Simulation summary

* cubic double perovskite Pb₂ScTaO₆: HSE06 hybrid DFT calculated Eg^dir 3.65 eV, calculated energy gap including spin-orbit interaction 3.26 eV
* BiZrO₄ in P-1: HSE06 hybrid DFT calculated Eg^dir 2.12 eV, calculated energy gap including spin-orbit interaction 2.12 eV
* NaOCN in R3m: HSE06 hybrid DFT calculated Eg^dir 6.17 eV
* CdBeS2 in I-42d: HSE06+D3 calculated Eg^dir 3.68 eV, calculated energy gap including spin-orbit interaction 3.67 eV, density 4.22 g/cc, energy relative to competing phases 31 meV atom⁻¹
* Ba₂Cu₃VS₆ in C2/c: HSEsol calculated Eg^dir 1.73 eV, density 4.64 g/cc, energy relative to competing phases 24 meV atom⁻¹
* TeSe₄ in Cc: HSE06 hybrid DFT calculated Eg^dir 1.31 eV [measured: Te0.2Se0.8 (alloy, P3121): band gap 1.53 eV (film, transmittance and reflectance)]
* CuMo₂O₇ in P2/c: HSE06 hybrid DFT calculated Eg^dir 3.68 eV, density 3.83 g/cc, energy relative to competing phases 37 meV atom⁻¹
* alpha-TeO₂: HSE06 hybrid DFT calculated Eg^dir 4.24 eV, calculated energy gap including spin-orbit interaction 4.08 eV [measured: smallest direct gap 3.79 eV (alpha-TeO2 (paratellurite), powder, diffuse reflectance spectroscopy), optical gap 3.75 eV (α)]